First-principles data

Al$_{2}$TeS (space group Fmmm, #69) | DFT (r2SCAN) | a 6.260 Å | b 11.21 Å | c-axis lattice parameter 11.74 Å | ρ 3.446 g cm⁻³ | average distance from each atom to its closest neighbor 2.566 Å | minimum distance from S to its nearest neighbors 2.252 Å
Co$_{3}$Ti$_{3}$Ge$_{2}$Si (space group P$\bar{6}$2m, #189), (0001) plane strained biaxially by -1.5% | DFT-PBEsol | a 5.987 Å | c-axis lattice parameter 3.714 Å | ρ 7.111 g cm⁻³ | average distance from each atom to its closest neighbor 2.414 Å | minimum distance from Ti to its nearest neighbors 2.571 Å | maximum first-shell bond length around titanium 3.079 Å
CoNiGeSi (space group P4mm) | DFT (LDA) | a 3.130 Å | c-axis lattice parameter 4.731 Å | ρ 7.824 g cm⁻³ | average distance from each atom to its closest neighbor 2.330 Å
Al$_{2}$Ga$_{2}$InN$_{5}$ (space group R3m, #160) | DFT-PBEsol | a 3.208 Å | c-axis lattice parameter 39.67 Å | ρ 5.330 g cm⁻³ | average distance from each atom to its closest neighbor 1.932 Å
half-Heusler NiTmSb | DFT-PBEsol | a 6.260 Å | ρ 9.460 g cm⁻³ | average distance from each atom to its closest neighbor 2.711 Å [lab value: a = 6.241 Å (diffraction)]
SnMg$_{4}$GeSi$_{2}$N$_{8}$ (space group P1, #1), -1% [001] uniaxial strain | DFT-PBEsol | a 5.170 Å | b 5.495 Å | c-axis lattice parameter 6.571 Å | ρ 4.063 g cm⁻³ | average distance from each atom to its closest neighbor 1.867 Å | minimum distance from N to its nearest neighbors 1.736 Å
MoW$_{3}$GeSi$_{7}$ (space group Imm2, #44), (001) plane strained biaxially by +1.2% | DFT-PBEsol | a 4.606 Å | b 9.213 Å | c-axis lattice parameter 7.834 Å | ρ 9.159 g cm⁻³ | average distance from each atom to its closest neighbor 2.584 Å | minimum distance from W to its nearest neighbors 2.607 Å
NiIrGeSi (space group Pmc2$_{1}$, #26), -1.5% [010] uniaxial strain | DFT-PBEsol | a 3.469 Å | b 5.826 Å | c-axis lattice parameter 5.403 Å | ρ 10.69 g cm⁻³ | average distance from each atom to its closest neighbor 2.351 Å | minimum distance from Ge to its nearest neighbors 2.339 Å
Cu2NF (space group P-4m2), +3% biaxial strain in the (001) plane | DFT-PBE | a 3.029 Å | c-axis lattice parameter 5.488 Å | ρ 5.281 g cm⁻³ | average distance from each atom to its closest neighbor 1.974 Å | minimum distance from N to its nearest neighbors 1.898 Å | maximum first-shell bond length around nitrogen 1.898 Å
TaNbN$_{2}$ (space group P$\bar{6}$m2, #187), (0001) plane strained biaxially by -1% | DFT-PBE | a 2.946 Å | c-axis lattice parameter 16.89 Å | ρ 11.84 g cm⁻³ | average distance from each atom to its closest neighbor 2.203 Å | minimum distance from Ta to its nearest neighbors 2.200 Å | maximum first-shell bond length around tantalum 2.216 Å
Ti$_{2}$ZrHf$_{3}$N$_{6}$ (space group C2/m, #12) | DFT (r2SCAN) | a 9.952 Å | b 4.458 Å | c-axis lattice parameter 6.286 Å | ρ 10.12 g cm⁻³ | average distance from each atom to its closest neighbor 2.176 Å | interaxial angle β in the conventional cell 108.3 degrees
NiCoO$_{2}$ (space group R$\bar{3}$m, #166), (0001) plane strained biaxially by -1.2% | DFT-PBE | a 2.877 Å | c-axis lattice parameter 15.35 Å | ρ 6.775 g cm⁻³ | average distance from each atom to its closest neighbor 2.089 Å | minimum distance from Co to its nearest neighbors 2.112 Å | maximum first-shell bond length around cobalt 2.112 Å